Simulation summary

r²SCAN+rVV10 gives RbSrCl₃ [#62] a V/N of 32.6 A^3/atom.
r²SCAN+rVV10 predicts that the (112) surface of YThH4 [P4/mmm] has a surface formation energy of 1.49 J m-2.
r2SCAN gives Sr2MgF6 [C2/c] a magnetic moment of 0.00 μB/atom.
r2SCAN gives Sr₂MgGe₂ [#63] a magnetic moment of 0.00 μB/atom.
r2SCAN gives LaF3 [P-3c1] a magnetic moment of 0.00 μB/atom.
r2SCAN predicts that a (0 0 1)-oriented surface of IrPtSi [#62] has a vacuum work function of 4.89 eV.
r2SCAN gives HfSi2PoO8 [I-4m2] a density ρ of 6.84 g/cm3, an energy relative to competing phases of 30 meV/atom and an atomization energy per atom of 6.11 eV atom⁻¹.
r2SCAN predicts that F|Si3|CH3 at −2.2% strain with 16.5×10¹² holes per cm² has a bandgap Stark shift of 20 meV.
r2SCAN gives Ba₃PbNd₈Pd₄O₂₀ [#7] a density ρ of 7.72 g/cm3 and an energy relative to competing phases of 19 meV/atom.
r²SCAN+rVV10 gives a (0 0 1)-oriented surface of matlockite-type BiOI a semilocal electron affinity χ = E_vac − EC of 4.72 eV and a semilocal ionization energy of 6.61 eV.
r2SCAN gives a (1 0 0)-oriented surface of AuCd-type MoIr a vacuum work function of 4.81 eV.
VASP (PBEsol) predicts that a crystal of GaAs with beryllium doping of 10^20 per cm³, thermally annealed at 400 °C following 900 °C growth at anion share 0.6 under hydrogen at 10^−1 bar (remark: in holes, at the solubility limit) has a log10 of the maximum achievable doping in cm⁻³ of 20.85.
r2SCAN gives NaCl-type SrSe a magnetic moment of 0.00 μB/atom.
r²SCAN+rVV10 predicts that RbAuS [Cmcm] has a density ρ of 6.04 g/cm3, an energy relative to competing phases of -29 meV/atom and an atomization energy per atom of 3.43 eV atom⁻¹.
PBEsol gives +1.5%-strained GaP with one Cd atom knocked off its site a relaxation volume per defect pair of -1.78 Å^3.
HSE06 predicts that Na₃LuI₆ [#5] has a calculated band gap Eg of 4.54 eV.
r2SCAN gives Th₂UAl₄ [#71] a calculated band gap Eg of 0.00 eV.
r2SCAN predicts that BiB₃O₆ [#158] has a V/N of 16.9 A^3/atom. As measured, BiB3O6 (C2) has a volume of 11.13 Å³/atom (diffraction).
Our DFT code (PBEsol) predicts that Si: silicon with 4 C added, structure 65c8a6 has an energy referenced to the starting point of -6.32 eV.
HSE (25% exact exchange in Si, 33% in Ge) defect energies with mass action gives 10^19.6 cm⁻³ Ga-doped silicon grown at a temperature of 1200 °C (remark: in holes, at the solubility limit) a log10 of the maximum achievable doping in cm⁻³ of 20.06.
VASP (PBEsol with hybrid band edges) gives a crystal of GaAs with zinc doping of 10^20.7 per cm³, thermally annealed at 500 °C following 1000 °C growth at anion share 0.8 under hydrogen at 10^−2 bar a common logarithm of the number of holes per cubic centimeter of 20.37, a solid solubility as log10(atoms/cm³) of 20.49 and a chemical-potential supersaturation of 0.0563 eV.
r²SCAN+rVV10 predicts that TiSnO4 [Cmmm] has an electron density-of-states effective mass of 0.76 m0, an electron effective mass in the lightest direction of 0.68 m0, an electron effective mass in the heaviest direction of 0.95 m0, a CB to CB+1 separation ΔE at the CBM k-point of 1.17 eV, a hole density-of-states effective mass of 1.66 m0 and a lowest hole effective mass in any crystal direction of 1.54 m0.
r²SCAN+rVV10 gives Be₃BN₃ [#173] a V/N of 7.0 A^3/atom.
RPBE predicts that a (1 0 1)-oriented surface of LaPtGa [#62] has a RPBE ΔE_ads(*H) of -0.35 eV.
r2SCAN gives Mg₂Zr [#129] an enthalpy of formation of -0.01 eV atom⁻¹.
HSE06 gives cubic perovskite SrZrO₃ a calculated band gap Eg of 4.88 eV.
r2SCAN predicts that YNi₂Th₂N₅ [#71] has a density ρ of 9.29 g/cm3, an atomization energy per atom of 6.13 eV atom⁻¹ and a total DOS at the Fermi energy of 0.234 per eV per atom.
r2SCAN gives a (3 1 1̄)-oriented surface of Ba₂Pd₂Pb [#15] a vacuum work function of 2.85 eV.
r2SCAN predicts that nickeline (NiAs) [P63/mmc] has a magnetic moment of 0.00 μB/atom.
VASP (PBEsol with hybrid band edges) gives WS₂ (dopant: Nb, doping density: 10^20.7/cm³, growth: 700 °C at anion share 0.7) a common logarithm of the number of holes per cubic centimeter of 20.70 and a chemical-potential supersaturation of 0.384 eV.
r2SCAN gives ThRhSbN [#129] a magnetic moment of 0.00 μB/atom.
r²SCAN+rVV10 gives Hg₂NBr [#194] an enthalpy of formation of 0.13 eV atom⁻¹. Experimentally, Hg2NBr (phase not stated) has a formation enthalpy of 15 kcal/mol, or 0.163 eV/atom.